Mn2OsC2 (space group No. 127) was studied in DFT-PBE, where its a equals 5.235 Å and its lattice parameter c equals 3.620 Å.
2H-carborundum (space group No. 186) (P = 10 GPa) was studied in non-SCC DFTB (tight binding), where its cell volume per atom equals 10.1 A^3/atom. When SiC (P63mc) at ambient pressure is measured, the volume is 10.34 Å³/atom (diffraction).
Within PBE+D3(BJ), Cd2Ti2P3Cl3 (space group C2/m) is found to have a me* of 0.97 m_0.
Within SCAN, Ge2Si (space group No. 12) (+0.5% isotropic strain within the (001) plane) is found to have a computed energy band gap of 0.61 eV.
Within WC, Ag4HfS4 (space group I-42m) is found to have a computed direct gap Eg,dir of 1.431 eV.
Cd2InGaO5 (space group No. 194) (+1.6% isotropic strain within the (10-10) plane) was studied in DFT-PBE, where its computed energy band gap equals 0.16 eV.
Ge3Si11 (space group No. 44) (+3% axial strain along [100] at fixed cross-section) was studied in DFT-r2SCAN, where its me* equals 0.30 m_0.
Within MACE-MPA-0 (machine-learned potential), In2Al4PAs5 (space group No. 8) is found to have an elastic-constant Debye temperature TD of 308.1 K.